Calculated properties

IrRhMo₂ (space group Pmm2) / DFT (r2SCAN) / EFG Vzz (Ir): -3.56 ×10²¹ V/m² / EFG asymmetry parameter η at the Ir site: 0.66 / modulus of the iridium nuclear quadrupole coupling e²Qq/h: 70.2 MHz / position of the highest-frequency peak in the iridium NQR spectrum: 37.6 MHz
Cd₃O₂S (space group Cc), Mn incorporated on the Cd sublattice, on the 4a site, fractional coordinates 0.06, 0.23, 0.51 / r2SCAN with HSE06 band edges / zero-phonon line for electron capture in charge state +2: 0.59 eV
Au₂CaF₁₂ (space group P4̄m2) / r2SCAN+rVV10 / modulus of the gold nuclear quadrupole coupling e²Qq/h: 173 MHz / position of the highest-frequency peak in the gold NQR spectrum: 86.8 MHz
AgCo₂Ti₂ (space group P4/mbm) / r2SCAN + spin-orbit coupling / Co orbital magnetic moment (spin quantization axis along c): 0.031 μ_B / orbital moment μL of Co for spins parallel to the a axis: 0.026 μ_B
IrAuZn2 (space group P4/mmm) / DFT (r2SCAN) / EFG Vzz (Au): -20.2 ×10²¹ V/m² / EFG asymmetry parameter η at the Au site: 0.00 / modulus of the gold nuclear quadrupole coupling e²Qq/h: 268 MHz / position of the highest-frequency peak in the gold NQR spectrum: 134 MHz
Rb₈Br₃Cl₄ (space group C2/m) / r2SCAN+rVV10 / number of electrons in occupied 4p states per Rb atom: 6.0 / normalized first moment of the occupied Rb 4p projected density of states about the VBM: -12.96 eV / number of electrons in occupied 4p states per Br atom: 5.8 / normalized first moment of the occupied Br 4p projected density of states about the VBM: -4.70 eV / number of electrons in occupied 3p states per Cl atom: 5.8 / normalized first moment of the occupied Cl 3p projected density of states about the VBM: -4.97 eV
Sr5AgZn2 (space group I4/mcm) / DFT (r2SCAN) / E_coh per atom: 2.01 eV atom⁻¹ / electronic density of states at the Fermi level N(EF): 0.81 per eV per atom / bare Sommerfeld coefficient: 15.20 mJ/(mol K²) / crystal density: 3.91 g/cm³
PtRhNi₁₄ (space group Amm2) / r2SCAN + spin-orbit coupling / magnetocrystalline anisotropy coefficient: 1.00 MJ/m³ / MAE: 0.075 meV per magnetic atom / anisotropy field: 3.3 T / magnetic hardness parameter: 1.48 / BH_max limit: 114 kJ/m³
Au₂Cu₆Rh (space group P6/mmm) / DFT (r2SCAN) / EFG Vzz (Au): -21.0 ×10²¹ V/m² / EFG asymmetry parameter η at the Au site: 0.00 / modulus of the gold nuclear quadrupole coupling e²Qq/h: 277 MHz / position of the highest-frequency peak in the gold NQR spectrum: 139 MHz
SnBeAg₂Se₄ (space group I4̄), vacancy on the Be sublattice / hybrid DFT (HSE06) (remark: further charges may be stable) / (0/−1) charge transition level above the VBM: 0.38 eV / (0/−1) charge transition level below the CBM: 1.05 eV / (−1/−2) charge transition level above the VBM: 0.63 eV / (−1/−2) charge transition level below the CBM: 0.80 eV
SnMgY (space group P6̄2m) / DFT (r2SCAN) / EFG Vzz (Y): 2.19 ×10²¹ V/m² / EFG asymmetry parameter η at the Y site: 0.40 / EFG Vzz (Mg): -0.40 ×10²¹ V/m² / EFG asymmetry parameter η at the Mg site: 0.94 / modulus of the magnesium nuclear quadrupole coupling e²Qq/h: 1.94 MHz / position of the highest-frequency peak in the magnesium NQR spectrum: 0.518 MHz
wurtzite-stannite copper cadmium germanium sulfide, r²SCAN-relaxed geometry / G0W0 and the Wannier-Mott model, for the lowest exciton, which may be dark or indirect (remark: with the binding by the Wannier–Mott model) / calculated Eg,opt: 1.61 eV; vs experiment: band gap = 2.05 eV (orthorhombic wurtzite-like, quoted from earlier experiment)